Simulation summary

barium lanthanum gallium oxide (BaLaGa3O7) (#35) by PBEsol ΔSCF, scaled to measurement -> estimated energy of the first Ce³⁺ 4f–5d absorption band 3.59 eV
Sc2AsS (#166), N in an interstitial position by r2SCAN -> binding energy of a single interstitial N atom -0.08 eV, effective volume of one added nitrogen atom 16.6 Å3, change in the cell's net magnetic moment due to a single nitrogen interstitial 0.00 μB
intermetallic Pd6Zn3In (#11) by r2SCAN -> bulk elastic modulus 157 GPa
titanium osmium silicide (Ti15OsSi16) (#8), Os as a dilute alloying solute by r2SCAN -> solution energy E_sol of the solute 0.57 eV, dopant solution energy at the solubility limit 1.71 eV, ΔV per solute atom -3.9 Å3, solute-vacancy binding energy 0.62 eV